formula & symmetry & case & measured & theory & V/N [Å³ per atom] \\
\hline
diopside (CaMgSi2O6) & C2/c & - & volume = 10.98 Å³/atom (diffraction) & DFT (r2SCAN) & 10.9 \\
orthorhombic Mg$_{16}$W$_7$TeO$_{40}$ & Fmm2, No. 42 & - & - & r²SCANh & 11.9 \\
rhombohedral ordered Ga$_{0.5}$Al$_{0.5}$Sb & R3m, No. 160 & - & - & HSEsol & 28.4 \\
WC-type molybdenum mononitride & P-6m2, No. 187 & - & MoN (P63mc): volume = 10.01 Å³/atom (diffraction) & DFT (r2SCAN) & 10.1 \\
monoclinic Sc$_6$As$_2$S & C2/m, No. 12 & - & - & DFT (r2SCAN) & 20.3 \\
monoclinic Ca-Ce-Pt compound Ca$_3$CePt$_4$ & Pm, No. 6 & - & - & DFT (r2SCAN) & 23.1 \\
orthorhombic LuCuS$_2$ (lutetium copper sulfide) & Pnma, No. 62 & - & volume = 20.06 Å³/atom (diffraction) & DFT (r2SCAN) & 19.7 \\
rhombohedral ZnGa$_4$P$_4$S & R3m, No. 160 & - & - & DFT (r2SCAN) & 20.2 \\
In2SiSe & I-42d & - & - & DFT (r2SCAN) & 28.9 \\
monoclinic Sr-Ag-In compound SrAg$_2$In$_3$ & C2/m, No. 12 & - & - & DFT (r2SCAN) & 25.1 \\
tetragonal ordered Mg$_{0.25}$Cd$_{0.5}$Zn$_{0.25}$Se & I-4, No. 82 & - & - & r²SCAN+rVV10 & 26.2 \\
cubic W-Ir compound WIr$_7$ & Fm-3m, No. 225 & - & - & DFT (r2SCAN) & 14.3 \\
triclinic VS$_2$I$_2$ & P-1, No. 2 & - & - & r²SCAN+D4 & 28.1 \\
Mo4Ni2N & Fd-3m & - & - & DFT (r2SCAN) & 12.5 \\
Zn16Hf15VO48 & P1 & - & - & DFT (r2SCAN) & 11.6 \\
Cd2ZnSe3 & Imm2 & - & - & r²SCAN+rVV10 & 26.3 \\
orthorhombic YInTe$_3$ (yttrium indium telluride) & Cmc2$_1$, No. 36 & - & - & r²SCAN+rVV10 & 36.0 \\
C15 ScAl$_2$ & Fd-3m, No. 227 & - & - & DFT (PBEsol) & 17.8 \\
Zr3TlC & Cmcm & - & - & DFT (r2SCAN) & 19.3 \\
monoclinic Tb$_5$GeTe$_5$ & C2/m, No. 12 & - & - & DFT (r2SCAN) & 31.2 \\
Hg27S26Cl & F-43m & - & - & hybrid DFT (HSE06) & 26.3 \\
NaNdS2 & R-3m & - & - & r²SCAN+rVV10 & 24.0 \\
tetragonal Zr-Ti-Ga compound ZrTi$_2$Ga$_5$ & I4/mmm, No. 139 & - & - & DFT (r2SCAN) & 16.2 \\
double perovskite MoFeCa$_{2}$O$_{6}$ & - & - & volume = 11.52 Å³/atom (diffraction) & DFT (r2SCAN) & 11.4 \\
Sc3PTe3 & P21/m & - & - & r²SCAN+rVV10 & 25.9 \\
rhombohedral Y$_2$Hf$_2$N$_3$ (yttrium hafnium nitride) & R-3m, No. 166 & - & - & DFT (PBEsol) & 14.7 \\
monoclinic Cd$_2$SeO$_5$ & C2/c, No. 15 & - & - & DFT (r2SCAN) & 11.7 \\
monoclinic PbMg$_{40}$Zn$_7$N$_{32}$ (lead magnesium zinc nitride) & Cm, No. 8 & no spin & - & r²SCANh & 12.4 \\
monoclinic ordered MgPbAs$_{1.5}$P$_{0.5}$ & C2, No. 5 & - & - & r²SCAN+rVV10 & 28.1 \\
monoclinic La$_3$BiO$_2$ (lanthanum bismuth oxide) & C2/m, No. 12 & - & - & r²SCAN+rVV10 & 28.6 \\
Li2BaTa2O7 & I4/mmm & - & - & r²SCAN+rVV10 & 11.9 \\
tetragonal Pb-Sn compound Pb$_3$Sn & P-4m2, No. 115 & - & - & r²SCAN+rVV10 & 39.5 \\